Relaxed structures from a DFT study of Pb on Sb's site in Sb2Te3 (R-3m)

They can include metastable forms and reference structures, such as a clean host or a free molecule. Learned potentials proposed many of the starting structures, and made any amorphous part.

A periodic cell (PbSb19Te30, charge -1), relaxed in r2SCAN+rVV10:
50
Lattice="10.7161 -3.7122 0 -4.2864 2.4748 -10.3073 0 14.8487 0" pbc="T T T"
Sb -2.16 8.65 -8.375
Sb 6.43 8.648 -8.36
Sb 2.135 8.678 -8.364
Sb 6.441 1.204 -8.308
Pb 2.151 1.263 -8.282
Sb 4.27 4.943 -8.334
Sb 0.022 4.956 -8.325
Sb -0.023 12.394 -8.307
Sb 4.301 12.395 -8.31
Sb -2.125 16.055 -8.322
Te 4.27 7.443 -6.669
Te -0.039 7.459 -6.661
Te -2.187 11.116 -6.653
Te 4.388 -0.044 -6.557
Te -2.131 3.722 -6.628
Te 6.401 3.727 -6.64
Te 2.118 3.88 -6.561
Te 6.412 11.127 -6.649
Te 2.121 11.165 -6.631
Te -0.122 14.814 -6.566
Te 6.467 -1.257 -3.675
Te 4.304 2.447 -3.694
Te 0.006 2.456 -3.715
Te 8.589 2.464 -3.69
Te 2.173 6.193 -3.693
Te 6.447 6.174 -3.686
Te 0.024 9.893 -3.682
Te 4.317 9.891 -3.675
Te 8.574 9.876 -3.671
Te 2.159 13.6 -3.699
Sb 8.577 -2.461 -1.968
Sb 2.145 1.243 -1.986
Sb 6.435 1.237 -1.978
Sb -0.003 4.937 -1.986
Sb 4.281 4.955 -1.988
Sb 8.562 4.959 -1.995
Sb 2.142 8.645 -1.984
Sb 6.432 8.683 -1.952
Sb -0.006 12.39 -1.986
Sb 4.29 12.379 -1.972
Te 4.252 0.026 -0.052
Te 0.001 0.003 -0.004
Te 8.608 0.015 -0.049
Te 2.139 3.714 -0.035
Te 6.431 3.721 -0.013
Te -0.005 7.424 -0.028
Te 4.282 7.425 -0.002
Te 8.576 7.425 -0.009
Te 2.148 11.145 -0.009
Te 6.423 11.114 -0.032

A periodic cell (PbSb37Te57, charge -1), relaxed in r2SCAN+rVV10:
95
Lattice="-4.2864 9.8991 -10.3073 -15.0026 3.7122 0 -4.2864 12.3739 10.3073" pbc="T T T"
Sb -17.155 12.374 -8.329
Sb -12.861 12.372 -8.325
Sb -8.579 12.379 -8.326
Te -4.292 7.423 -6.619
Te -15.007 11.143 -6.621
Te -10.72 11.144 -6.619
Te -6.437 11.139 -6.621
Te -17.156 14.848 -6.622
Te -12.878 14.834 -6.619
Te -8.577 14.857 -6.604
Te -10.712 6.189 -3.68
Te -6.425 6.185 -3.679
Te -17.145 9.906 -3.67
Te -12.859 9.904 -3.676
Te -8.569 9.905 -3.68
Te -4.285 9.902 -3.664
Te -15.007 13.618 -3.673
Te -10.732 13.622 -3.692
Te -6.422 13.613 -3.677
Te -17.142 17.321 -3.666
Te -12.876 17.315 -3.666
Te -8.563 17.325 -3.688
Sb -12.86 4.952 -1.982
Sb -8.561 4.955 -1.978
Sb -4.284 4.972 -1.962
Sb -15.006 8.674 -1.963
Sb -10.706 8.673 -1.979
Sb -6.418 8.671 -1.954
Sb -17.142 12.39 -1.952
Sb -12.846 12.385 -1.981
Sb -8.559 12.375 -1.97
Sb -19.28 16.08 -1.95
Sb -15.005 16.082 -1.956
Sb -10.727 16.076 -1.978
Sb -6.431 16.082 -1.977
Sb -17.134 19.796 -1.966
Sb -12.864 19.782 -1.982
Sb -8.582 19.798 -1.991
Te -10.719 3.709 0.001
Te -6.433 3.706 -0.003
Te -2.146 3.712 0.002
Te -12.858 7.425 0.003
Te -8.576 7.419 0.008
Te -4.293 7.387 -0.031
Te -10.718 11.14 -0.006
Te -15.006 11.153 0.019
Te -6.466 11.154 -0.033
Te -12.848 14.846 0.007
Te -17.119 14.866 -0.016
Te -8.568 14.854 -0.005
Te -19.284 18.56 0.018
Te -14.986 18.562 0.014
Te -10.717 18.562 0.003
Te -21.428 22.274 0.006
Te -17.142 22.273 0.006
Te -12.851 22.28 0.001
Te -8.573 22.269 -0.002
Sb -15.01 6.181 1.975
Sb -10.722 6.18 1.98
Sb -6.447 6.204 2.026
Sb -17.128 9.917 2.023
Sb -12.854 9.896 1.969
Sb -8.565 9.872 2.021
Pb -4.283 9.9 2.048
Sb -15.009 13.582 2.03
Sb -10.705 13.606 1.978
Sb -6.409 13.615 2.023
Sb -17.171 17.326 2.025
Sb -12.875 17.312 1.979
Sb -8.582 17.319 1.978
Sb -19.289 21.046 1.975
Sb -15 21.035 1.98
Sb -10.721 21.029 1.982
Te -14.993 8.644 3.682
Te -10.74 8.659 3.682
Te -12.829 12.371 3.686
Te -8.566 12.362 3.7
Te -15.006 16.085 3.708
Te -10.714 16.08 3.684
Te -6.443 16.103 3.683
Te -17.133 19.822 3.686
Te -12.858 19.796 3.687
Te -6.545 8.596 3.761
Te -17.029 12.31 3.771
Te -19.289 16.218 3.767
Te -14.968 11.118 6.647
Te -10.713 11.128 6.63
Te -6.418 11.134 6.617
Te -17.14 14.847 6.617
Te -12.85 14.847 6.627
Te -8.57 14.836 6.617
Te -19.284 18.601 6.646
Sb -14.994 13.607 8.328
Sb -10.697 13.625 8.327
Sb -6.438 13.626 8.327

A periodic cell (PbSb19Te30, charge -1), relaxed in HSE06:
50
Lattice="10.7161 -3.7122 0 -4.2864 2.4748 -10.3073 0 14.8487 0" pbc="T T T"
Sb -2.161 8.646 -8.383
Sb 6.429 8.643 -8.371
Sb 2.139 8.674 -8.375
Sb 6.444 1.192 -8.312
Pb 2.155 1.255 -8.286
Sb 4.27 4.948 -8.336
Sb 0.025 4.958 -8.326
Sb -0.022 12.391 -8.312
Sb 4.311 12.392 -8.314
Sb -2.126 16.046 -8.327
Te -2.129 3.722 -6.659
Te 6.401 3.717 -6.674
Te 4.277 7.444 -6.697
Te -0.035 7.461 -6.692
Te -2.183 11.116 -6.687
Te 6.413 11.119 -6.68
Te 2.126 11.158 -6.665
Te 4.427 -0.072 -6.581
Te 2.121 3.91 -6.589
Te -0.155 14.785 -6.589
Te -0.007 2.462 -3.682
Te 4.301 2.454 -3.661
Te 8.586 2.47 -3.658
Te 2.178 6.212 -3.664
Te 6.442 6.168 -3.658
Te 0.016 9.901 -3.652
Te 2.155 13.603 -3.661
Te 6.468 -1.256 -3.638
Te 4.31 9.896 -3.642
Te 8.576 9.879 -3.636
Sb 8.577 -2.457 -1.957
Sb 2.144 1.25 -1.982
Sb 6.434 1.238 -1.972
Sb -0.001 4.94 -1.983
Sb 4.275 4.96 -1.981
Sb 8.556 4.964 -1.991
Sb 2.134 8.649 -1.979
Sb 6.43 8.686 -1.952
Sb -0.007 12.393 -1.976
Sb 4.29 12.383 -1.964
Te 4.246 0.03 -0.054
Te 8.617 0.024 -0.058
Te 0.002 0.003 -0.006
Te 2.137 3.714 -0.035
Te 6.43 3.721 -0.016
Te -0.004 7.424 -0.03
Te 4.279 7.422 -0.006
Te 8.573 7.424 -0.012
Te 2.151 11.146 -0.006
Te 6.424 11.104 -0.041

A periodic cell (PbSb19Te30, net moment 1 μB), relaxed in HSE06:
50
Lattice="10.7161 -3.7122 0 -4.2864 2.4748 -10.3073 0 14.8487 0" pbc="T T T"
Sb -2.169 8.645 -8.373
Sb 6.421 8.636 -8.364
Sb 2.132 8.672 -8.367
Sb 6.438 1.192 -8.294
Pb 2.15 1.253 -8.274
Sb 4.263 4.948 -8.321
Sb 0.015 4.963 -8.31
Sb -0.027 12.385 -8.301
Sb 4.305 12.38 -8.304
Sb -2.131 16.044 -8.314
Te 6.404 3.718 -6.656
Te 4.275 7.442 -6.679
Te -0.035 7.464 -6.674
Te -2.184 11.118 -6.671
Te 6.413 11.115 -6.666
Te 4.423 -0.077 -6.565
Te -2.128 3.723 -6.637
Te 2.12 3.91 -6.572
Te 2.126 11.158 -6.65
Te -0.149 14.787 -6.575
Te 6.466 -1.254 -3.657
Te -0.005 2.461 -3.698
Te 4.303 2.454 -3.674
Te 8.588 2.465 -3.676
Te 2.176 6.207 -3.684
Te 6.442 6.166 -3.679
Te 0.014 9.901 -3.668
Te 4.308 9.9 -3.659
Te 8.575 9.883 -3.653
Te 2.153 13.605 -3.676
Sb 8.587 -2.456 -1.968
Sb 6.443 1.24 -1.978
Sb 2.153 1.251 -1.992
Sb 0.002 4.941 -1.991
Sb 4.283 4.963 -1.993
Sb 8.56 4.965 -2.006
Sb 2.139 8.653 -1.996
Sb 6.434 8.69 -1.967
Sb 0 12.398 -1.988
Sb 4.297 12.387 -1.975
Te 4.246 0.033 -0.052
Te 8.622 0.024 -0.06
Te 0.002 0.003 -0.004
Te 2.139 3.715 -0.035
Te 6.429 3.721 -0.014
Te -0.002 7.423 -0.034
Te 4.279 7.423 -0.007
Te 8.571 7.423 -0.015
Te 2.15 11.147 -0.005
Te 6.424 11.102 -0.042

A periodic cell (PbSb19Te30, charge -1), relaxed in DD-RSH-CAM:
50
Lattice="10.7161 -3.7122 0 -4.2864 2.4748 -10.3073 0 14.8487 0" pbc="T T T"
Sb -2.161 8.648 -8.376
Sb 6.43 8.645 -8.363
Sb 2.139 8.675 -8.366
Sb 6.443 1.196 -8.306
Pb 2.155 1.257 -8.277
Sb 4.271 4.948 -8.33
Sb 0.023 4.958 -8.32
Sb -0.021 12.391 -8.305
Sb 4.307 12.392 -8.308
Sb -2.126 16.05 -8.32
Te 4.274 7.444 -6.666
Te -0.037 7.462 -6.66
Te -2.185 11.114 -6.655
Te -2.132 3.723 -6.627
Te 6.401 3.721 -6.641
Te 2.12 3.902 -6.556
Te 6.412 11.121 -6.649
Te 2.124 11.158 -6.631
Te -0.146 14.794 -6.559
Te 4.416 -0.065 -6.548
Te 6.471 -1.257 -3.669
Te -0.002 2.46 -3.715
Te 4.303 2.452 -3.695
Te 8.588 2.469 -3.691
Te 2.176 6.209 -3.695
Te 6.444 6.17 -3.689
Te 0.019 9.9 -3.685
Te 4.312 9.894 -3.674
Te 8.575 9.876 -3.668
Te 2.157 13.603 -3.695
Sb 8.578 -2.46 -1.965
Sb 2.144 1.248 -1.99
Sb 6.434 1.237 -1.979
Sb 0 4.939 -1.99
Sb 4.275 4.958 -1.989
Sb 8.559 4.963 -1.998
Sb 2.135 8.649 -1.986
Sb 6.43 8.684 -1.958
Sb -0.006 12.392 -1.985
Sb 4.29 12.382 -1.972
Te 4.247 0.029 -0.056
Te 8.615 0.021 -0.058
Te 0.003 0.003 -0.004
Te 2.137 3.713 -0.034
Te 6.429 3.721 -0.016
Te -0.005 7.424 -0.029
Te 4.28 7.425 -0.004
Te 8.574 7.425 -0.011
Te 2.151 11.145 -0.007
Te 6.424 11.106 -0.04

A periodic cell (PbSb19Te30, net moment 1 μB), relaxed in DD-RSH-CAM:
50
Lattice="10.7161 -3.7122 0 -4.2864 2.4748 -10.3073 0 14.8487 0" pbc="T T T"
Sb -2.169 8.647 -8.367
Sb 6.421 8.637 -8.357
Sb 2.131 8.673 -8.359
Sb 6.437 1.196 -8.288
Pb 2.15 1.255 -8.266
Sb 4.263 4.947 -8.315
Sb 0.013 4.963 -8.304
Sb -0.026 12.385 -8.294
Sb 4.302 12.38 -8.298
Sb -2.132 16.048 -8.307
Te 4.272 7.442 -6.65
Te -2.131 3.724 -6.605
Te 6.404 3.72 -6.624
Te -0.037 7.466 -6.644
Te -2.186 11.117 -6.64
Te 6.412 11.115 -6.636
Te 2.124 11.158 -6.617
Te 4.412 -0.07 -6.535
Te 2.117 3.901 -6.541
Te -0.14 14.795 -6.547
Te 6.47 -1.255 -3.687
Te -0.001 2.458 -3.729
Te 4.305 2.452 -3.705
Te 8.59 2.464 -3.707
Te 2.174 6.204 -3.713
Te 6.444 6.168 -3.709
Te 0.017 9.901 -3.7
Te 4.31 9.898 -3.689
Te 8.575 9.882 -3.683
Te 2.155 13.604 -3.709
Sb 8.588 -2.458 -1.976
Sb 2.153 1.25 -1.999
Sb 6.444 1.239 -1.985
Sb 0.003 4.94 -1.998
Sb 4.283 4.961 -2
Sb 8.562 4.964 -2.013
Sb 2.14 8.653 -2.003
Sb 6.434 8.688 -1.972
Sb 0.001 12.397 -1.996
Sb 4.297 12.386 -1.983
Te 4.246 0.031 -0.053
Te 8.62 0.022 -0.059
Te 0.003 0.003 -0.003
Te 2.139 3.714 -0.034
Te 6.429 3.72 -0.014
Te -0.003 7.423 -0.033
Te 4.279 7.426 -0.006
Te 8.571 7.424 -0.014
Te 2.149 11.146 -0.006
Te 6.424 11.104 -0.041
